Computed values

When Cr3Fe3Sn2 [P-6m2] is calculated with revTPSS, the electronic DOS in a window of about ±0.2 eV centered on the Fermi energy is 0.630 states/eV per atom, the spin polarization near E_F is 24.96 % and the maximum atom-resolved spin moment is 2.296 μ_B.

When Pt4GeSi [P-6m2] (lattice parameters set to Ni4GeSi values) is calculated with PBE, the calculated bandgap is 0.00 eV.

We ran PBEsol on PdAu2In3 [Cmmm] (biaxially strained by -2% in the (100) plane) and found that its mean atomic volume is 20.6 Å^3/atom.

We ran PET-OMat-S (machine-learned potential) on C54 TiSi2 [Fddd] and found that its mean atomic volume is 14.1 Å^3/atom. Experimentally, it has a volume of 14.14 Å³/atom (diffraction).

We ran PW91 on Ni7AuIn4 [P-6m2] (external pressure of 4 GPa) and found that its calculated bandgap is 0.00 eV.

When ZrSiO4 [Pmc21] is calculated with MACE-MPA-0 (machine-learned potential), the ΔE_f is -3.13 eV atom⁻¹. When ZrSiO4 (phase not stated) is measured, the formation enthalpy is -3.5147 eV/atom (298 K).

We ran MACE-MPA-0+D3(BJ) (machine-learned potential) on Ga3TeSe2 [Cm] and found that its lowest ω_opt(Γ) (< 0 if imaginary) is 49.09 cm-1.

When NbP (niobium phosphide) [I4_1md] is calculated with PET-OMat-S (machine-learned potential), the ΔE_f is -0.99 eV atom⁻¹.

We ran SevenNet-l3i5 (machine-learned potential) on CdPtCl6 [R-3] and found that its ΔE_f is -0.65 eV atom⁻¹.

When MnFe2CuGe2 [P3m1] is calculated with PBEsol, the D_calc is 8.656 g/cc, the mean distance to the closest neighbouring atom is 2.389 Å, the unit-cell edge length a is 4.053 Å, the lattice constant c is 5.063 Å and the mean distance d_avg of the 11 nearest atoms from the Cu site is 2.556 Å.

When GaAl5N6 [P-6m2] is calculated with r2SCAN, the harmonic mean of the directional hole effective masses is 0.532 m0.

We ran PBE on Hg4SeTe3 [P3m1] (remark: doubtful) and found that its lattice constant c is 15.20 Å.

When CrSb2 (chromium diantimonide) [Fdd2] ((010) biaxial strain, ε_∥ = +3%, ε_⊥ = 0) is calculated with PET-OMat-S (machine-learned potential), the elastic strain energy is 14.61 meV atom⁻¹ and the mean in-plane stress (negative in compression) is 3.265 GPa.

We ran MACE-MPA-0 (machine-learned potential) on MgZnAl4S8 [F-43m] and found that its Hill shear modulus is 40.43 GPa, its aggregate Young's modulus Y (VRH) is 105.6 GPa, its c11 is 122.4 GPa, its c12 is 74.57 GPa, its c44 is 57.44 GPa and its Poisson's ratio (Hill) is 0.306.

When NbSiO4 [I4_1md] is calculated with revTPSS (remark: doubtful: it includes the strain energy of another functional's geometry), the ΔE_f is -2.48 eV atom⁻¹.

When TaCrN2 [P4/mmm] (biaxially strained by +4.5% in the (001) plane) is calculated with r2SCAN, the electronic DOS in a window of about ±0.2 eV centered on the Fermi energy is 0.346 states/eV per atom, the Fermi velocity averaged over the Fermi surface is 7.158 10⁵ m/s, the spin polarization near E_F is 15.74 % and the maximum atom-resolved spin moment is 2.858 μ_B.

We ran PET-OMat-S (machine-learned potential) on Fe2CoMn [R3m] and found that its mean atomic volume is 10.4 Å^3/atom.

We ran GFN1-xTB (tight binding) on SnSiGe2 [Pm] (ε_[001] = +2%, uniaxial) and found that its elastic strain energy is 3.019 meV atom⁻¹ and its uniaxial normal stress (compression negative) is 1.917 GPa.

We ran PBE on SnGeSiN4 [Pm] (biaxially strained by +3% in the (100) plane) and found that its harmonic mean of the directional hole effective masses is 1.381 m0, its elastic strain energy is 19.41 meV atom⁻¹ and its mean in-plane stress (negative in compression) is 7.801 GPa.

We ran PBEsol on TaSnC2 [P6_3mc] (external pressure of 5 GPa) and found that its mean atomic volume is 14.6 Å^3/atom.

When W3NbSe2Te6 [Pm] is calculated with SCAN, the electronic DOS in a window of about ±0.4 eV centered on the Fermi energy is 0.287 states/eV per atom.

When HfIrSi [P-62m] is calculated with PBEsol, the lowest ω_opt(Γ) (< 0 if imaginary) is 59.32 cm-1.

We ran PET-OMat-S (machine-learned potential) on FeCoPt [P3m1] and found that its ΔE_f is -0.02 eV atom⁻¹.

When GaAlN2 [P3m1] (biaxially strained by +1.5% in the (0001) plane) is calculated with PET-MAD-S 1.6 (machine-learned potential), the mean atomic volume is 11.2 Å^3/atom.

We ran PBE+D3 on SnSSe [Pc] (remark: doubtful: it relaxed to a cell whose proportions differ from the given one's by over 8%) and found that its energy relative to the I212121 ordering is 1.456 meV atom⁻¹.

We ran PET-OMat-S (machine-learned potential) on PtZn3Se3Te [P4/mmm] and found that its lowest ω_opt(Γ) (< 0 if imaginary) is -44.49 cm-1.

We ran MACE-MPA-0 (machine-learned potential) on Zr2AlN [P63/mmc] and found that its ΔE_f is -1.09 eV atom⁻¹.

We ran PBE on TiVO4 [I-4m2] and found that its ΔE_f is -2.68 eV atom⁻¹.

When α-Sr3P2O8 [R-3m] (+1.6% biaxial strain in the (0001) plane) is calculated with PBE, the electron band mass is 0.46 m0.

We ran MACE-MPA-0 (machine-learned potential) on hexagonal diamond silicon and found that its mean atomic volume is 20.6 Å^3/atom. Experimentally, Si (Fd-3m) has a volume of 20.02 Å³/atom (298 K, diffraction).

When V3NbC3Si [Immm] is calculated with LAK, the electronic DOS in a window of about ±0.2 eV centered on the Fermi energy is 0.655 states/eV per atom.

When ScBN2 [Pmn2_1] is calculated with PBEsol, the harmonic mean of the directional hole effective masses is 0.455 m0.